[DFT (PBEsol)] ordered Ga0.25Al0.75N [No. 6], +2.4% uniaxial strain along [100]: calculated minimum direct band gap = 3.284 eV [measured: Ga0.25Al0.75N (alloy, wurtzite, P63mc): band gap = 5.25 eV (film, 300 K, deep-UV photoluminescence)]
[PW91] CaGaAl2As [No. 156], -2% uniaxial strain along [0001]: volume per atom = 22.0 Å³/atom